First-principles data

In the lab, undoped SrHfO3 (cubic perovskite, Pm-3m) shows a band gap of 6.1 eV. According to HSE06, a titanium-on-hafnium substitution in tetragonal strontium hafnate [I4/mcm, no. 140] (site fraction 1/6) has a calculated largest eigenvalue gap in the neighborhood of the Fermi level of 4.353 eV and a calculated E$_{LUMO}$ − E$_{HOMO}$ of 4.353 eV. At the HSE06 level, Al substituting for Zn (site 2 of 4) in Hg2Zn4S3Se3 [P1] (1 in 8) shows a calculated largest eigenvalue gap in the neighborhood of the Fermi level of 1.143 eV and a calculated E$_{LUMO}$ − E$_{HOMO}$ of 0.000 eV. Experimentally, Ag3PS4 (Pmn21) has an optical gap of 2.43 eV (at room temperature, by diffuse reflectance). According to M08-SO, Ag3PS4 [Pmn21] has a calculated largest eigenvalue gap in the neighborhood of the Fermi level of 4.402 eV and a calculated E$_{LUMO}$ − E$_{HOMO}$ of 4.402 eV. According to PBEsol, InAl$_{7}$PAs$_{7}$ [Cm, no. 8] has a calculated largest eigenvalue gap in the neighborhood of the Fermi level of 1.264 eV and a calculated E$_{LUMO}$ − E$_{HOMO}$ of 1.264 eV. According to HSE06+D3(BJ), neutral antisite germanium on the tin sublattice (site 2 of 2) in Sn$_{3}$Ge$_{2}$Se$_{10}$ [P$\bar{1}$, no. 2] (30-atom host supercell) has a calculated largest eigenvalue gap in the neighborhood of the Fermi level of 0.782 eV and a calculated E$_{LUMO}$ − E$_{HOMO}$ of 0.782 eV. According to SCAN0, Cd$_{5}$ZnS$_{5}$Te [P3m1, no. 156] has a calculated largest eigenvalue gap in the neighborhood of the Fermi level of 1.434 eV and a calculated E$_{LUMO}$ − E$_{HOMO}$ of 1.434 eV. According to HSE06, NaVF$_{4}$ [P2$_{1}$/c, no. 14] (remark: doubtful) has a calculated largest eigenvalue gap in the neighborhood of the Fermi level of 3.196 eV. At the vdW-DF-cx level, a bismuth-on-lead substitution (site 3 of 3) in Pb$_{3}$TiSn$_{2}$O$_{9}$ [P3m1, no. 156] (site fraction 1/6) shows a calculated largest eigenvalue gap in the neighborhood of the Fermi level of 2.193 eV and a calculated E$_{LUMO}$ − E$_{HOMO}$ of 0.000 eV. According to RS-DDH, neutral antisite tin on the sulfur sublattice (4-fold site) in CaSn$_{2}$S$_{4}$ [Ama2, no. 40] (28-atom host supercell) has a calculated largest eigenvalue gap in the neighborhood of the Fermi level of 1.405 eV and a calculated E$_{LUMO}$ − E$_{HOMO}$ of 1.405 eV. At the HSE06 level, HgZn$_{4}$STe$_{4}$ [Cm, no. 8] shows a calculated largest eigenvalue gap in the neighborhood of the Fermi level of 1.526 eV and a calculated E$_{LUMO}$ − E$_{HOMO}$ of 1.526 eV. As measured, RbCaF3 (Pm-3m) has a band gap of 10.9 eV. At the HSE06 level, rubidium calcium fluoride (RbCaF$_{3}$) [P4/mbm, no. 127] shows a calculated largest eigenvalue gap in the neighborhood of the Fermi level of 8.757 eV and a calculated E$_{LUMO}$ − E$_{HOMO}$ of 8.757 eV. At the HSE06 level, As substituting for S (6-fold site) in SrCuInS3 [Cmcm] (1 in 18) (remark: doubtful: a hybrid seldom loses a moment, so this one has probably kept a false state from its start) shows a calculated largest eigenvalue gap in the neighborhood of the Fermi level of 1.029 eV, a calculated E$_{LUMO}$ − E$_{HOMO}$ of 0.000 eV, a total magnetic moment per cell of 0.000 μB and a largest local magnetic moment (spin contribution) of 0.000 μB. At the DD-RSH-CAM level, a tantalum-on-germanium substitution in spinel nickel germanate (site fraction 1/4) (remark: doubtful: the moment doesn't fit the electron count, so bands are partly filled on this k-mesh) shows a calculated largest eigenvalue gap in the neighborhood of the Fermi level of 4.227 eV, a calculated E$_{LUMO}$ − E$_{HOMO}$ of 0.000 eV, a total magnetic moment per cell of 15.5 μB and a largest local magnetic moment (spin contribution) of 1.809 μB. At the HSE06 level, LiHg$_{2}$AlSe$_{4}$ [I$\bar{4}$, no. 82] shows a calculated largest eigenvalue gap in the neighborhood of the Fermi level of 1.921 eV and a calculated E$_{LUMO}$ − E$_{HOMO}$ of 1.921 eV. According to HSEsol, a bismuth-on-silicon substitution in orthorhombic beryllium silicon nitride (site fraction 1/16) has a calculated largest eigenvalue gap in the neighborhood of the Fermi level of 2.612 eV, a calculated E$_{LUMO}$ − E$_{HOMO}$ of 1.351 eV, a total magnetic moment per cell of 1 μB and a largest local magnetic moment (spin contribution) of 0.196 μB. According to evGW@r2SCAN, Mg$_{3}$Sn$_{2}$ZnO$_{6}$ [Pm, no. 6] has a calculated largest eigenvalue gap in the neighborhood of the Fermi level of 3.416 eV and a calculated E$_{LUMO}$ − E$_{HOMO}$ of 3.416 eV. In experiments on undoped I2 (orthorhombic), the band gap is 1.3 eV (approximate value). At the LDA level, neutral interstitial iodine in iodine (I) [Cmcm, no. 63] (32-atom host supercell) shows a calculated largest eigenvalue gap in the neighborhood of the Fermi level of 0.238 eV and a calculated E$_{LUMO}$ − E$_{HOMO}$ of 0.000 eV. When MgMoO4 (C2/m) is measured, the optical gap is 4.97 eV (the energy at which the edge's Urbach tails converge, from 100 to 500 K, by optical absorption, on a single crystal). According to HSE06, a silicon-on-magnesium substitution in wolframite-type magnesium molybdate (site fraction 1/4) (remark: doubtful: two programs disagree under PBEsol) has a calculated largest eigenvalue gap in the neighborhood of the Fermi level of 1.924 eV and a largest local magnetic moment (spin contribution) of 0.552 μB. According to rVV10, LiHg2TlS4 [I-42m] has a calculated largest eigenvalue gap in the neighborhood of the Fermi level of 0.333 eV and a calculated E$_{LUMO}$ − E$_{HOMO}$ of 0.333 eV. Experiment gives undoped MgGeP2 (sphalerite, F-43m) a band gap of 2.0 eV. At the LDA level, Au substituting for Ge in MgGeP2 [I-42d] (1 in 8) shows a calculated largest eigenvalue gap in the neighborhood of the Fermi level of 0.991 eV and a calculated E$_{LUMO}$ − E$_{HOMO}$ of 0.000 eV. At the MS1 level, Ca$_{2}$RuAgO$_{6}$ [R3, no. 146] shows a calculated largest eigenvalue gap in the neighborhood of the Fermi level of 0.343 eV and a calculated E$_{LUMO}$ − E$_{HOMO}$ of 0.343 eV. At the r2SCAN+rVV10 level, a neutral vacant tungsten site (next to 3 S and 3 Te) in W$_{2}$STe$_{3}$ [Pmn2$_{1}$, no. 31] (24-atom host supercell) shows a calculated largest eigenvalue gap in the neighborhood of the Fermi level of 0.207 eV and a calculated E$_{LUMO}$ − E$_{HOMO}$ of 0.207 eV. At the DD-RSH-CAM level, a neutral vacant cesium site in Cs$_{2}$AuAs [Cmcm, no. 63] (32-atom host supercell) shows a calculated largest eigenvalue gap in the neighborhood of the Fermi level of 1.252 eV and a largest local magnetic moment (spin contribution) of 0.112 μB. At the HSE06 level, NaNiAsO$_{4}$ [R$\bar{3}$, no. 148] shows a calculated largest eigenvalue gap in the neighborhood of the Fermi level of 4.530 eV, a calculated E$_{LUMO}$ − E$_{HOMO}$ of 4.530 eV and a largest local magnetic moment (spin contribution) of 1.754 μB. At the PBE0 level, hexagonal YGaO$_{3}$ [P6$_{3}$cm, no. 185] shows a calculated largest eigenvalue gap in the neighborhood of the Fermi level of 5.482 eV and a calculated E$_{LUMO}$ − E$_{HOMO}$ of 5.482 eV. At the HISS level, a neutral vacant zinc site (site 3 of 5) in Mg$_{3}$Zn$_{5}$S$_{5}$Te$_{3}$ [P3m1, no. 156] (48-atom host supercell) (remark: doubtful: the moment doesn't fit the electron count, so bands are partly filled on this k-mesh) shows a calculated largest eigenvalue gap in the neighborhood of the Fermi level of 2.172 eV, a calculated E$_{LUMO}$ − E$_{HOMO}$ of 0.000 eV, a total magnetic moment per cell of 1 μB and a largest local magnetic moment (spin contribution) of 0.257 μB. According to DD-r2SCANH+SOC, a neutral vacant calcium site (4-fold site) in Ca$_{3}$TaN$_{3}$ [Cmcm, no. 63] (28-atom host supercell) has a calculated largest eigenvalue gap in the neighborhood of the Fermi level of 1.146 eV and a calculated E$_{LUMO}$ − E$_{HOMO}$ of 1.146 eV. At the HSE06 level, a neutral vacant scandium site (site 1 of 2) in Sc$_{2}$InN$_{3}$ [C2/c, no. 15] (36-atom host supercell) shows a calculated largest eigenvalue gap in the neighborhood of the Fermi level of 2.020 eV, a calculated E$_{LUMO}$ − E$_{HOMO}$ of 0.000 eV, a total magnetic moment per cell of 3 μB and a largest local magnetic moment (spin contribution) of 0.409 μB. According to LC-ωPBE, neutral interstitial phosphorus in CaGeP$_{2}$O$_{8}$ [C2/c, no. 15] (48-atom host supercell) (remark: doubtful) has a calculated largest eigenvalue gap in the neighborhood of the Fermi level of 7.466 eV. At the DD-r2SCANH level, a lead-on-tin substitution (3-fold site) in AgTlSn$_{2}$Cl$_{6}$ [P1, no. 1] (site fraction 1/6) shows a calculated largest eigenvalue gap in the neighborhood of the Fermi level of 4.236 eV and a calculated E$_{LUMO}$ − E$_{HOMO}$ of 4.236 eV. At the PBEsol level, silver thioarsenate (Ag$_{3}$AsS$_{4}$) [Pmn2$_{1}$, no. 31] shows a calculated largest eigenvalue gap in the neighborhood of the Fermi level of 0.833 eV and a calculated E$_{LUMO}$ − E$_{HOMO}$ of 0.244 eV. According to HSE06+D3(BJ), a neutral vacant oxygen site (site 1 of 2) in CoN$_{2}$O$_{2}$I [Pnma, no. 62] (48-atom host supercell) has a calculated largest eigenvalue gap in the neighborhood of the Fermi level of 2.036 eV and a calculated E$_{LUMO}$ − E$_{HOMO}$ of 2.036 eV.